Simulation summary

Ta₂ScYO₈ (Cm), on the lattice of LaScTa2O8
functional: PBEsol
calculated smallest valence-to-conduction band gap at the same k-point: 3.836 eV

YN (P6₃/mmc), started as wurtzite
functional: r²SCAN
calculated smallest valence-to-conduction band gap at the same k-point: 1.395 eV
experimental value: YN (Fm-3m): smallest direct gap 1.45 eV (powder, optical absorption edge)

ZnLi₆S₄ (P6₃mc)
functional: PBE+U
calculated smallest valence-to-conduction band gap at the same k-point: 3.223 eV

AgKO (I4/mmm), +4.5% shear strain between [110] and [001]
functional: HSE06@PBE
calculated smallest valence-to-conduction band gap at the same k-point: 2.967 eV

GaScAs₂ (P3m1)
functional: HSE06
calculated smallest valence-to-conduction band gap at the same k-point: 1.542 eV

Zn6SSe5 (Cm)
functional: r²SCAN
calculated smallest valence-to-conduction band gap at the same k-point: 1.923 eV

ordered Al₁.₅Ga₀.₅O₃ (Cm)
functional: HSE06@PBE
calculated smallest valence-to-conduction band gap at the same k-point: 5.976 eV
experimental value: Al1.5Ga0.5O3 (alloy, R-3c): band gap 7.88 eV (film, XPS energy-loss onset)

sphalerite ZnTe
functional: LDA
calculated smallest valence-to-conduction band gap at the same k-point: 1.278 eV
experimental value: band gap 2.26 eV

Bi₂Cs₃Br₉ perovskite, +4.5% uniaxial strain along [1-100]
functional: r²SCAN
calculated smallest valence-to-conduction band gap at the same k-point: 2.868 eV
experimental value: Bi2Cs3Br9 (P-3m1): band gap 2.59 eV (undoped)

YGe₂SbTe₅ (P3m1), at 2 GPa
functional: HSE06@PBE
calculated smallest valence-to-conduction band gap at the same k-point: 0.634 eV

ordered GeS₀.₂Se₀.₄Te₀.₄ (Cm), -1.5% biaxial strain in the (001) plane
functional: mBJ
calculated smallest valence-to-conduction band gap at the same k-point: 0.439 eV

InAlN2 (P3m1), on the lattice of GaAlN2
functional: HSE06
calculated smallest valence-to-conduction band gap at the same k-point: 2.784 eV
experimental value: Al0.5In0.5N (alloy, wurtzite, P63mc): optical gap 2.56 eV (film, sputtered on sapphire, degenerate n-type 10^20-10^21 cm-3, Burstein-Moss shifted)

LaLuO3 (P3m1), on the lattice of LaScO3
functional: rSCAN
calculated smallest valence-to-conduction band gap at the same k-point: 4.981 eV
experimental value: unstrained LaLuO3 (perovskite, Pnma): optical gap 5.6 eV

Zn₃CaO₄ (Amm2), +2% biaxial strain in the (010) plane
functional: PBEsol
calculated smallest valence-to-conduction band gap at the same k-point: 1.037 eV

8H-SiC (P6₃mc), +0.5% uniaxial strain along [1-100]
functional: PBE
calculated smallest valence-to-conduction band gap at the same k-point: 2.842 eV
experimental value: unstrained SiC (cubic, F-43m): smallest direct gap 6.0 eV (300 K)

Al₂LuLaO₆ (P-3m1), at 6 GPa
functional: PBEsol
calculated smallest valence-to-conduction band gap at the same k-point: 3.770 eV